DFT results

* NiGe [P213]: DFT-r2SCAN V/N 12.7 A^3/atom; vs experimental value: NiGe (Pnma): volume 13.40 Å³/atom (diffraction)
* K4InBr5 [I4/m]: DFT-PBEsol electron effective mass 0.49 m_e
* Cd2Zn4SeS5 [P1]: PET-MAD-S 1.6 (machine-learned potential) Hill-averaged shear modulus GH 25.97 GPa, Young's modulus (Voigt–Reuss–Hill average) 69.00 GPa, maximum zone-centre phonon frequency ω_max of the modelled cell 321.0 cm-1, mixing energy relative to CdZn2Se3 and CdZn2S3 in the Cc structure 3.481 meV per atom, νH 0.329, aggregate compressional wave velocity VP 4.703 km s⁻¹
* W5V3 [Im-3m, #229], (110) biaxial strain, ε = -0.75%: DFT-PBEsol D(E) averaged from about 0.2 eV below to about 0.2 eV above EF 0.531 states/eV per atom, strain energy Es 2.362 meV per atom, mean in-plane stress σ∥ (positive = tensile) -3.378 GPa
* ZnCu4Sc [F-43m, #216]: DFT-PBEsol V/N 13.3 A^3/atom
* AuSiAs [R3m, #160], +3% [11-20] uniaxial strain: DFT-PBEsol V/N 22.6 A^3/atom
* GeBi2Te4 [R-3m, #166], +1.5% strain along [1-100], no Poisson relaxation: GFN1-xTB (tight binding) (remark: without LO-TO splitting) highest phonon wavenumber at q = 0 (without LO–TO splitting) 180 cm-1; vs experimental value: unstrained GeBi2Te4 (R-3m): highest zone-centre phonon 152 cm⁻¹ (single crystal, 300 K, Raman scattering)
* AgLi5 [P-62m, #189]: DFT (LDA) D(E) averaged from about 0.2 eV below to about 0.2 eV above EF 0.405 states/eV per atom
* γ-P3N5 [Imm2, #44], P = 8 GPa: PET-OMat-S (machine-learned potential) V/N 9.0 A^3/atom; vs experimental value: P3N5 (Imm2) at ambient pressure: volume 9.25 Å³/atom (diffraction)
* ZnLi2Si [F-43m, #216]: DFT-PBEsol heat of formation -0.28 eV/atom
* PtSn2HfS8 [C2/m, #12]: DFT-r2SCAN lowest zone-center optical phonon frequency (negative if imaginary) -36.45 cm-1
* InKH2 [Cmcm, #63]: DFT-PBEsol electron effective mass 0.12 m_e
* TlLi2I3 [P-4m2, #115], P = 4 GPa: SCAN V/N 29.5 A^3/atom
* MgHgZn2Te4 [Cm]: DFT (LDA) electron effective mass 0.08 m_e
* RhIrCr2 [P4/mmm, #123]: DFT-PBEsol (remark: doubtful: the cell and its end members may not have kept one structure) mixing energy relative to CrRh and CrIr in the P4/mmm structure -4.945 meV per atom
* SnLi2MgS4 [I-42m, #121]: DFT-HSE06 ρ 2.683 g/cm^3, average nearest-neighbor distance 2.416 Å, lattice constant a 5.568 Å, c-axis lattice parameter 11.38 Å, average distance from Li to its 4 nearest neighbors 2.426 Å